| crystal | space group | case | method | remark | result | experiment |
|---|---|---|---|---|---|---|
| Ti₂Pd₃ | Cmcm, orthorhombic | - | DFT-PBE | - | a-axis length 14.34 angstrom; lattice constant b 4.732 angstrom; cell length c 4.631 angstrom; D_calc 8.770 g cm⁻³; avg. NN distance rNN 2.645 angstrom; shortest nearest-neighbor distance 2.624 angstrom | a = 14.33, b = 4.64, c = 4.61 Å (diffraction, on the paper's own axes) |
| RhCuAl4 | I422 | - | DFT-PBEsol | doubtful: it includes the strain energy of another functional's geometry | formation energy per atom -0.4 eV atom⁻¹ | - |
| Pb₄S₃Se | P4/mmm, tetragonal | point defect N_S (site 1 of 2), substituted fraction x = 1/12 | LAK | doubtful: it includes the strain energy of another functional's geometry | substitution energy E_sub 4.0 eV | - |
| manganese diboride | P6/mmm, hexagonal | point defect Va_Mn (q = 0), cell size N_atoms = 24 | DFT-PBEsol | - | average nearest-neighbor outward relaxation at the defect site -0.039 angstrom; largest displacement of a host atom 0.048 angstrom | - |
| AuCuIn₈ | C222, orthorhombic | - | AM05 | - | density of states N(E) averaged over approximately EF ± 0.2 eV 0.386 states/eV per atom | - |
| In₄AlN₂Sb₃ | Cm, monoclinic | point defect Ge_Sb (next to 4 In), substituted fraction x = 1/9 | DFT-PBE | - | density of states N(E) averaged over approximately EF ± 0.4 eV 0.261 states/eV per atom | - |
| Ru2PtNi | P4mm | (110) surface, 5.7 Å film | DFT-PBEsol | doubtful: it includes the strain energy of another functional's geometry | surface formation energy 2.9 J/m2 | - |
| WMoSi4 | C2/m | (100) surface, 15.6 Å film | DFT-PBE | - | density of states N(E) averaged over approximately EF ± 0.2 eV 0.289 states/eV per atom | - |
| TaVO₅ | P2₁/m, monoclinic | nanosheet, number of layers: 2 | DFT-HSE06 | - | ionization energy 9.6 eV | - |
| CsLiS(112̄0) surface | P6₃/mmc, hexagonal | film thickness 6.4 Å | DFT-PBEsol | - | ionization energy 3.7 eV | - |
| SnSiS₃ | R3c, rhombohedral | - | PET-OMAD-S (machine-learned potential) | - | max. Γ phonon freq. (computed cell) 609.9 cm-1 | - |
| sodium monosulfide(110) surface | Fm3̄m, cubic | film thickness 11.3 Å | HSE06@PBE | - | ionization energy 5.3 eV | - |
| O1-nickel(IV) oxide | P3̄m1, trigonal | nanosheet, 1 monolayer | PBE+D2 | - | cleavage energy Ecl 0.4 J/m2 | - |
| InAlN₂(112̄0) surface | P3m1, trigonal | film thickness 5.0 Å | HSE06@PBE | - | ionization energy 5.9 eV | - |
| ZrSSe | P3m1, trigonal | nanosheet, number of layers: 2 | HSE06@PBE | - | computed Eg^dir 2.246 eV | - |
| TiMoN(112̄0) surface | P3m1, trigonal | film thickness 4.5 Å | DFT-r2SCAN | doubtful: it includes the strain energy of another functional's geometry | surface formation energy 2.7 J/m2 | - |
| zinc-blende cadmium monosulfide | - | point defect Se_S, substituted fraction x = 1/16 | DFT-PBEsol | - | substitution energy E_sub 0.2 eV | - |
| Cs₂LiSbIBr₅ | Cm, monoclinic | - | DFT-PBE | doubtful: the cell and its end members may not have kept one structure | ΔE_mix vs. Amm2 Cs₂LiSbBr₆ and Amm2 Cs₂LiSbI₆ -3.279 meV per atom | - |
| iron monoantimonide(101̄0) surface | P6₃/mmc, hexagonal | film thickness 6.8 Å | DFT-PBEsol | - | work function Φ 4.6 eV | - |
| Au₂Al | - | film, in (110) orientation,, thickness: approx. 9 Å | DFT (LDA) | doubtful | density of states N(E) averaged over approximately EF ± 0.2 eV 0.253 states/eV per atom | - |
| NiCuAl | P3m1, trigonal | - | DFT-PBE | - | bulk modulus 133 GPa | - |
| MgAgAs-type ScAuSn | - | - | DFT-PBE | - | volume 23 Å^3/atom | volume 22.04 Å³/atom (diffraction) |
| 2H-aluminum monophosphide | - | point defect Va_Al (q = 0), cell size N_atoms = 48 | DFT-PBE | doubtful | total spin magnetic moment of the cell 2.925 μ_B | - |
| In2GaAlAs4 | R3m | Ge substituting for In (site 2 of 2), 25% Ge | WC | - | computed HOMO-LUMO gap 0.000 eV | - |
| Co3PdSi4 | R3 | neutral Pd-on-Si antisite (next to 6 Co, 1 Pd and 6 Si), 32-atom cell | optB88-vdW | - | density of states N(E) averaged over approximately EF ± 0.4 eV 0.366 states/eV per atom | - |
| GaAl₂Sb₃(112̄0) surface | P3m1, trigonal | film thickness 10.9 Å | r2SCAN+rVV10 | doubtful: it includes the strain energy of another functional's geometry | surface formation energy 0.7 J/m2 | - |
| Ti₄CoAl₇ | Pmmm, orthorhombic | point defect Zn_Al (site 2 of 5), with 14.3% zinc | DFT-PBE | not the ground state | density of states N(E) averaged over approximately EF ± 0.4 eV 0.673 states/eV per atom; spin polarization near EF -9.79 %; total spin magnetic moment of the cell 1.316 μ_B; largest atomic spin magnetic moment 0.997 μ_B | - |
| GeTe | - | (11-20) film, about 13 Å thick, with Pb for the outermost Ge | DFT-r2SCAN | - | electron affinity (EA) 3.6 eV | - |
| In₃GaP₄(010) surface | Cm, monoclinic | film thickness 10.2 Å | DFT-r2SCAN | - | computed Eg^dir 1.750 eV | In0.75Ga0.25P (P63mc): band gap 1.6 eV (nanostructure, 10 K, photoluminescence assigned to band-to-band emission) |
| L10 FeNi | - | - | PET-OMat-S (machine-learned potential) | - | arithmetic mean of the Voigt and Reuss shear moduli 84.61 GPa; Hill-averaged Young's modulus 217.8 GPa; VRH Poisson's ratio 0.287; longitudinal acoustic velocity (polycrystalline average) 5.776 km/s; polycrystalline transverse sound velocity 3.156 km/s; θD^el 468.4 K | FeNi (alloy, Fm-3m): Debye temperature 419 K (from elastic constants, from low-temperature single-crystal elastic constants) |
| In₄P₂AsSb | P1, triclinic | point defect Sn_Sb, substituted fraction x = 1/4 | PBE+D3(BJ) | doubtful | total spin magnetic moment of the cell 0.159 μ_B; largest atomic spin magnetic moment 0.018 μ_B | - |
| HfO2 | P42/nmc | neutral Hf vacancy, 24-atom cell, Hf-rich | PET-OMat-S (machine-learned potential) | - | E_f 16.3 eV | - |